Computed values

* tetragonal MnCo3Fe2Ni2 [P-4m2]: HSE12s (remark: not the ground state) calculated band gap 0.0 eV
* ScZrNi4Al2 [P-6m2]: WC heat of formation -0.6 eV/atom
* orthorhombic PdNi2B [Cmcm], +1% (001) biaxial strain: MACE-MPA-0 (machine-learned potential) volume per atom 11 Å^3/atom
* cubic ErNiAs [F-43m]: PBEsol+DMFT max. long-lived d moment (PM state) 0.000 μB, max. d-shell μ_inst 0.958 μB
* orthorhombic TlGaO2 [Ima2]: r2SCAN meta-GGA heat of formation -1.6 eV/atom
* Pb6Zn2TeSSe6 [I4mm]: SevenNet-0 (machine-learned potential) (remark: without LO-TO splitting) highest-frequency Γ mode without LO–TO splitting 212 cm⁻¹
* Co4RhNiAl6 [Imm2], +1% uniaxial strain along [001], other dimensions held: HSE06 hybrid DFT total magnetic moment per atom 0.3 Bohr magnetons per atom
* tetragonal W2B (ditungsten boride) [I4/mcm], ε_[001] = -1.5%, uniaxial: DFT (PBEsol) calculated band gap 0.0 eV [experimental value: unstrained W2B (I4/mcm): band gap = 0 eV (a metal, no gap)]
* rhombohedral LaTaP2 [R-3m]: DFT (PBEsol) volume per atom 20 Å^3/atom
* InSiGe2C3N [Pm]: HISS+SOC softest optical mode frequency at q = 0 (negative if unstable) 136.0 cm⁻¹
* Mo2Al3 [I4/mmm]: DFT (PBEsol) volume per atom 15 Å^3/atom
* TaV7 [I4/mmm], +4.5% shear strain between [001] and [100]: DFT (PBEsol) (remark: doubtful) ΔE vs. the undeformed cell 2.378 meV atom⁻¹
* hexagonal PtSSe [P6_3mc]: r2SCAN+rVV10 directionally averaged hole effective mass (harmonic mean) 1.123 m₀, Voigt–Reuss–Hill shear modulus 28.29 GPa, E_VRH 71.14 GPa, elastic stiffness coefficient c11 168.2 GPa, elastic stiffness coefficient c12 60.18 GPa
* GdCuOSe [P4/nmm]: SevenNet-0 (machine-learned potential) heat of formation -2.0 eV/atom
* tetragonal Al5PSb4 [I-4], under 3 GPa pressure: SCAN directionally averaged hole effective mass (harmonic mean) 0.265 m₀
* CaSbSe2F [P4/nmm]: PET-MAD-S 1.6+D3(BJ) (machine-learned potential) volume per atom 22 Å^3/atom
* hexagonal ZrFeSb [P6_3mc]: DFT-LDA (remark: doubtful: it includes the strain energy of another functional's geometry) heat of formation -0.5 eV/atom
* Heusler TaCo2Al: DFT (PBEsol) volume per atom 13 Å^3/atom
* tetragonal Hg2ZnS2Se [I4mm]: r2SCAN meta-GGA calculated band gap 0.0 eV
* GaB3N4 [Imm2], at 8 GPa: rev-vdW-DF2 directionally averaged hole effective mass (harmonic mean) 0.784 m₀
* triclinic C7H5Br2NO2 [P-1], ε_[010] = -1%, uniaxial: r2SCAN+D3(BJ) volume per atom 12 Å^3/atom [experimental value: unstrained C7H5Br2NO2 (P-1): volume = 12.35 Å³/atom (293 K, diffraction)]
* orthorhombic MnNi2Al [Cmmm], cell parameters taken from MnPt2Al: DFT (PBEsol) total magnetic moment per atom 1.1 Bohr magnetons per atom
* tetragonal TaCo4Al3 [I4/mmm]: SevenNet-l3i5 (machine-learned potential) heat of formation -0.6 eV/atom
* TiSi2-type titanium digermanide, ε_[010] = -1.5%, uniaxial: PET-MAD-S 1.6 (machine-learned potential) ΔE vs. the undeformed cell 1.849 meV atom⁻¹, uniaxial tensile stress (negative in compression) -2.546 GPa